## NbV3N5 (space group Cm)
AM05 results
remark: doubtful: it includes the strain energy of another functional's geometry
mixing energy relative to Nb4N5 and V4N5 in the I4/m structure: 41.46 meV/atom

## In2GeS5 (space group P1, triclinic)
PBEsol results
calculated E_gap: 1.57 eV

## Mg3Sc3Pd2Au, (10-10) film, about 12 Å thick (on the ordered crystal's own axes)
r2SCAN results
work function φ: 3.54 eV

## Ti5Co3 (space group P4/mmm, tetragonal)
BLYP results
mean density of states in a window of roughly ±0.4 eV centred on EF: 1.003 states/eV per atom
largest local magnetic moment (spin contribution): 0.000 μB

## palmierite-type Ba3V2O8, substitutional rhodium on the vanadium site, sublattice concentration 1/4
HSE06 results
calculated maximum bandgap in the neighbourhood of the Fermi energy: 2.579 eV
calculated energy separation between the highest filled and lowest empty states: 2.579 eV
measured: undoped Ba3V2O8 (R-3m): band gap = 3.8 eV (powder, diffuse reflectance)

## HfAsP (space group P4/nmm, tetragonal), substitutional zirconium on the hafnium site, sublattice concentration 1/8
SevenNet-l3i5 (machine-learned potential) results
ΔE_sub: -0.17 eV

## Pb4SSe3 (space group Imm2, orthorhombic), substitutional antimony on the lead site (site 2 of 3), sublattice concentration 1/16
LDA results
remark: doubtful
ΔE_sub: 1.11 eV

## Sr4PbO5 (space group I4)
HSE06 results
calculated maximum bandgap in the neighbourhood of the Fermi energy: 3.749 eV
calculated energy separation between the highest filled and lowest empty states: 3.749 eV

## Sc10SnSiSe8 (space group P4/m)
HSE12 results
calculated E_gap: 0.00 eV

## ScNbB3 (space group Cmcm, orthorhombic), neutral niobium monovacancy, 50 atoms per supercell
PBEsol results
mean density of states in a window of roughly ±0.4 eV centred on EF: 0.313 states/eV per atom

## BaSrSe2O6 (space group R-3, rhombohedral), substitutional antimony on the selenium site, sublattice concentration 1/8
r2SCAN results
net spin magnetization integrated over the cell: 1 μB

## Na2HgSe2 (space group I4/mmm, tetragonal), neutral mercury monovacancy, 25-atom supercell, referenced to the pure elements
TM results
remark: doubtful: it includes the strain energy of another functional's geometry
defect formation enthalpy ΔHf: 2.53 eV

## Rb2SnSb2 (space group C2/c, monoclinic), substitutional tellurium on the antimony site, sublattice concentration 1/12
PBEsol results
remark: doubtful: the moment doesn't fit the electron count, so bands are partly filled on this k-mesh
calculated maximum bandgap in the neighbourhood of the Fermi energy: 0.366 eV
calculated energy separation between the highest filled and lowest empty states: 0.000 eV

## RhCoP (space group P4/nmm, tetragonal)
PET-OMat-S (machine-learned potential) results
formation energy: -0.65 eV atom⁻¹

## SrAg2Te2 (space group C2/c, monoclinic), (001) surface plane, 6.8 Å slab
HSE06 results
calculated E_gap: 1.69 eV

## AgZnAsO4 (space group I-4)
PBEsol results
CBM effective mass: 0.33 m0